Crystal  Space group  System  Method  Remark  Result  experimental value
InGa2As3  Cm  neutral In vacancy, 30-atom cell, from the pure elements  SCAN  doubtful: it includes the strain energy of another functional's geometry  ΔE_f 3.11 eV  -
LiC  No. 71  -  PBE  -  cell parameter a 3.626 Å; cell length b 4.829 Å; c 5.366 Å; mass density 1.339 g/cm³; mean nearest-neighbour distance 1.727 Å; average nearest-neighbor distance around Li (CN = 7) 2.352 Å  a = 3.656, b = 4.834, c = 5.442 Å (single crystal, powder X-ray diffraction, on the paper's own axes), density 1.3 g/cm³ (orthorhombic)
Al2AsSb  No. 160  neutral Sb_Al (next to 3 As and 1 Sb), relative to the pure elements, supercell of 28 atoms  SCAN  doubtful: it includes the strain energy of another functional's geometry  ΔE_f 1.79 eV  -
(10-10)-oriented NbTa2N3 surface  No. 189  18.0 Å thick film  PBEsol  -  mean nearest-neighbour distance 2.055 Å; film thickness t from the outermost nuclear positions 17.03 Å; separation of the closest pair of atoms 1.963 Å  -
galena (PbS)  No. 225  (110)-oriented surface, 8.3 Å thick film  HSE06@PBE  -  EA 3.12 eV  PbS (Fm-3m): electron affinity 4.6 eV (300 K)
NiPd  No. 166  Al_Ni, x_Al = 12.5%  LDA  -  DOS within ~0.4 eV of E_F 1.318 states/eV per atom; spin polarization near the Fermi level -43.36 %; total magnetic moment per cell 5.295 Bohr magnetons; largest local magnetic moment (spin contribution) 0.685 Bohr magnetons  -
AlLiF4  -  (110)-oriented slab, roughly 9 Å in thickness, outermost F sites occupied by Br  r²SCAN  -  EA 2.44 eV  -
AlGa2InSb4  No. 1  neutral Ga_i, relative to the pure elements, supercell of 32 atoms  LDA  doubtful: it includes the strain energy of another functional's geometry  ΔE_f 1.21 eV  -
Ga8PAs7  No. 6  -  WC  -  calculated occupied-unoccupied gap 0.168 eV  -
BiSnSbSe4  No. 160  2D form, 2-layer slab  vdW-DF-cx  -  calculated min. direct gap 0.380 eV  -
(100)-oriented Sn surface  No. 74  14.4 Å thick film  PBE  -  workfunction 4.06 eV  Sn (I41/amd): work function 4.4 eV ((100) face)
InSb  Cmcm  Sn substituting for In (next to 6 Sb), 1 in 12  rVV10  -  DOS within ~0.4 eV of E_F 0.421 states/eV per atom  -
NbZrHfN3  No. 5  O_N (site 1 of 3), 1 in every 15 substituted  PBE  -  DOS within ~0.4 eV of E_F 0.334 states/eV per atom  -
(311)-oriented diamond cubic Si surface  No. 227  H-passivated thin film, t = 9.8 Å  PET-OMat-S (machine-learned potential)  -  surface energy γ relative to the bulk crystal and gas-phase H2 0.268 J m⁻²  -
(110)-oriented ordered chalcopyrite SnZnP2 surface  -  8.0 Å thick film  PBE0@PBE  -  calculated E_gap 1.99 eV  bulk SnZnP2 (chalcopyrite, I-42d): band gap 1.6 eV (direct, approximate value)
collapsed tetragonal Fe2CaAs2  -  Co_Fe, 1 in every 10 substituted  PBEsol  -  cell parameter a 3.926 Å; c 10.24 Å; avg. dopant–NN distance (4 neighbors) 2.299 Å; per-atom volume change ΔV/V_0 -0.110 %  -
(100)-oriented ScLaGe surface  No. 139  6.5 Å thick film  r²SCAN  -  mean nearest-neighbour distance 2.961 Å; film thickness t from the outermost nuclear positions 4.940 Å; separation of the closest pair of atoms 2.793 Å  -
BeNaAs  No. 194  Fe_Be, 1 in every 8 substituted  MS2  -  total magnetic moment per cell 4 Bohr magnetons; largest local magnetic moment (spin contribution) 3.163 Bohr magnetons  -
ZrPtSi  Pnma  (010) surface, 5.9 Å film  PBEsol  -  workfunction 4.48 eV  -
(001)-oriented Co2GeSi surface  No. 4  13.5 Å thick film  PBEsol  -  workfunction 4.58 eV  -
(010)-oriented GeSiO4 surface  No. 9  8.9 Å thick film  PBE  -  EA 4.32 eV  -
Al4Zn5MgN8  No. 5  -  PBEsol  doubtful: the cell and its end members may not have kept one structure  energy relative to the composition-weighted average of Mg3Al2N4 and Zn3Al2N4 in their C2/c forms 16.43 meV/atom  -
(010)-oriented SnGe2SeTe2 surface  No. 8  8.3 Å thick film  PW91  -  EA 4.07 eV  -
(110)-oriented NiCo2Fe surface  No. 123  3.5 Å thick film  vdW-DF-cx  -  total magnetic moment per atom 1.81 Bohr magnetons per atom  -